At the HSE06 level, RbNaTeBr4Cl2 (space group No. 5) (remark: without LO-TO splitting) shows a highest Γ-point phonon frequency of 254 cm^-1. According to PBEsol, YZr3 (space group P4/mmm) (remark: without LO-TO splitting) has a highest Γ-point phonon frequency of 179 cm^-1. At the PET-OMAD-S (machine-learned potential) level, PbMgSeTe (space group No. 160) (remark: without LO-TO splitting) shows a highest Γ-point phonon frequency of 199 cm^-1. At the r2SCAN level, Ru2NiCu (space group R-3m) (remark: without LO-TO splitting) shows a highest Γ-point phonon frequency of 260 cm^-1. At the r2SCAN level, Ta4Au (space group Fmmm) (remark: without LO-TO splitting) shows a highest Γ-point phonon frequency of 162 cm^-1. According to r2SCAN, Sn3Ge2Si3 (space group No. 156) (remark: without LO-TO splitting) has a highest Γ-point phonon frequency of 371 cm^-1. At the PBEsol level, ScZnAlO4 (space group No. 74) (remark: without LO-TO splitting) shows a highest Γ-point phonon frequency of 677 cm^-1. At the MACE-MPA-0 (machine-learned potential) level, Pt4Au (space group No. 87) (remark: without LO-TO splitting) shows a highest Γ-point phonon frequency of 147 cm^-1. According to r2SCAN, Mn5Fe (space group No. 189) (remark: without LO-TO splitting) has a highest Γ-point phonon frequency of 292 cm^-1. According to MACE-MPA-0 (machine-learned potential), TiNb2Cr (space group No. 123) (on the lattice of TiV2Cr) (remark: without LO-TO splitting) has a highest Γ-point phonon frequency of 325 cm^-1. According to HSE12, SrMgPtGe2 (space group No. 119) (+1.5% biaxial strain in the (001) plane) (remark: without LO-TO splitting) has a highest Γ-point phonon frequency of 283 cm^-1. According to PBEsol, KCd2AlS4 (space group No. 121) (remark: without LO-TO splitting) has a highest Γ-point phonon frequency of 450 cm^-1. At the r2SCAN level, In2Al3As2Sb3 (space group No. 160) (-1.5% biaxial strain in the (0001) plane) (remark: without LO-TO splitting) shows a highest Γ-point phonon frequency of 364 cm^-1. At the MACE-MPA-0 (machine-learned potential) level, YCo2Sn (space group No. 139) (on the lattice of YRh2Sn) (remark: doubtful: it relaxed to a cell whose proportions differ from the given one's by over 8%; without LO-TO splitting) shows a highest Γ-point phonon frequency of 164 cm^-1. At the PBEsol level, Zr4GeSi (space group I422) (-3% biaxial strain in the (100) plane) (remark: without LO-TO splitting) shows a highest Γ-point phonon frequency of 349 cm^-1. According to PBEsol, Ca3PbS4 (space group No. 123) (remark: without LO-TO splitting) has a highest Γ-point phonon frequency of 275 cm^-1. According to PBEsol, ScAlN2 (space group No. 156) (at 5 GPa) (remark: without LO-TO splitting) has a highest Γ-point phonon frequency of 675 cm^-1. At the PET-MAD-S 1.6 (machine-learned potential) level, Ba2Zn4AlGaPb2 (space group Amm2) (remark: without LO-TO splitting) shows a highest Γ-point phonon frequency of 241 cm^-1. According to r2SCAN, TiIr2Ga (space group No. 225) (remark: without LO-TO splitting) has a highest Γ-point phonon frequency of 237 cm^-1. According to PET-OMAD-S (machine-learned potential), ZrCuSn (space group No. 186) (+0.5% biaxial strain in the (0001) plane) (remark: without LO-TO splitting) has a highest Γ-point phonon frequency of 211 cm^-1. According to PBEsol, SrAu2Si2 (space group I4/mmm) (on the lattice of LaAu2Si2) (remark: without LO-TO splitting) has a highest Γ-point phonon frequency of 398 cm^-1. At the PBEsol level, NaHSe (space group No. 11) (remark: without LO-TO splitting) shows a highest Γ-point phonon frequency of 2206 cm^-1. At the rVV10 level, rhombohedral S (space group R-3) (at 1 GPa) (remark: without LO-TO splitting) shows a highest Γ-point phonon frequency of 430 cm^-1. When S (R-3) at ambient pressure is measured, the highest zone-centre phonon is 471 cm⁻¹ (183 K, Raman). According to rVV10, AuF2 (space group No. 64) (remark: without LO-TO splitting) has a highest Γ-point phonon frequency of 453 cm^-1. According to PBEsol, KAg2VO4 (space group No. 121) (remark: without LO-TO splitting) has a highest Γ-point phonon frequency of 763 cm^-1. At the PBEsol level, Mg2Cd3Te5 (space group No. 160) (-3% biaxial strain in the (10-10) plane, other dimensions held) (remark: without LO-TO splitting) shows a highest Γ-point phonon frequency of 288 cm^-1. According to PBEsol, orthorhombic Ag3Sn (-1% biaxial strain in the (001) plane) (remark: without LO-TO splitting) has a highest Γ-point phonon frequency of 168 cm^-1. According to PBEsol, Sn3Si6C (space group Imm2) (+3% biaxial strain in the (001) plane, other dimensions held) (remark: without LO-TO splitting) has a highest Γ-point phonon frequency of 442 cm^-1. According to PBEsol, Ag2HgGeTe4 (space group No. 82) (+1.5% biaxial strain in the (001) plane) (remark: without LO-TO splitting) has a highest Γ-point phonon frequency of 203 cm^-1. At the PET-OMAD-S+D3(BJ) (machine-learned potential) level, InGaAlAs3 (space group No. 44) (remark: without LO-TO splitting) shows a highest Γ-point phonon frequency of 364 cm^-1. At the r2SCAN level, SrCu2Te2 (space group No. 139) (+2.4% uniaxial strain along [100]) (remark: without LO-TO splitting) shows a highest Γ-point phonon frequency of 141 cm^-1. According to HSE06, KMg4Bi3 (space group No. 166) (remark: without LO-TO splitting) has a highest Γ-point phonon frequency of 288 cm^-1.